Simulation summary

orthorhombic HfTi2SiO8 (space group No. 35)
functional: HSE06 hybrid DFT
computed widest gap near the Fermi level: 3.410 eV
computed gap between filled and empty levels: 3.410 eV

ilmenite-type ZnTiO3 (space group No. 148)
functional: DFT-LDA
computed widest gap near the Fermi level: 2.986 eV
computed gap between filled and empty levels: 2.986 eV
experiment: band gap = 3.06 eV

Fr2NaTlF6 (space group Fm-3m), O substituting for F, 16.7% O
functional: r2SCAN meta-GGA
computed widest gap near the Fermi level: 3.316 eV
computed gap between filled and empty levels: 0.000 eV

rock-salt PbTe (space group Fm-3m), neutral Pb vacancy, 32-atom cell
functional: GGA-PBEsol
computed widest gap near the Fermi level: 0.592 eV
computed gap between filled and empty levels: 0.000 eV
experiment: undoped PbTe (Fm-3m): band gap = 0.29 eV (bulk)

tetragonal ordered Hg0.2Zn0.8Te (space group No. 119), Bi-on-Te substitution (site 1 of 3), 1 in 25
functional: HSE06 hybrid DFT
computed widest gap near the Fermi level: 0.946 eV
computed gap between filled and empty levels: 0.127 eV
largest spin moment on one atom: 0.239 μB

Sr2PAt (space group R-3m)
functional: HSE06 hybrid DFT
computed widest gap near the Fermi level: 2.224 eV
computed gap between filled and empty levels: 2.224 eV

monoclinic Cd3Zn4S7 (space group No. 8)
functional: HSE12s
computed widest gap near the Fermi level: 2.725 eV
computed gap between filled and empty levels: 2.725 eV

Mg2Zn5Te7 (space group Imm2), neutral Te vacancy (site 4 of 4), 28-atom cell
functional: HSE06 hybrid DFT
computed widest gap near the Fermi level: 2.249 eV
computed gap between filled and empty levels: 2.249 eV

CsTaP2O8 (space group C2/m), Cl substituting for O (site 2 of 3), 1 in 24
functional: TASK
computed widest gap near the Fermi level: 4.113 eV
computed gap between filled and empty levels: 0.077 eV

tetragonal Cs2SnBr4I2 (space group No. 139), neutral antisite I on the Br sublattice, 36-atom cell
functional: GGA-PBEsol
computed widest gap near the Fermi level: 1.874 eV
computed gap between filled and empty levels: 0.462 eV
experiment: Cs2SnBr4I2 (alloy, Fm-3m): band gap = 1.63 eV (film, from diffuse reflectance spectra)

monoclinic Y3Sc2Al2N7 (space group No. 12), As-on-N substitution (next to 3 Al and 3 Y), 1 in 21
functional: HSE06 hybrid DFT
computed widest gap near the Fermi level: 0.235 eV
computed gap between filled and empty levels: 0.235 eV

triclinic In4Al2P5Sb (space group No. 1), neutral Sb self-interstitial, 48-atom cell
functional: HSE06 hybrid DFT
computed widest gap near the Fermi level: 0.707 eV
computed gap between filled and empty levels: 0.000 eV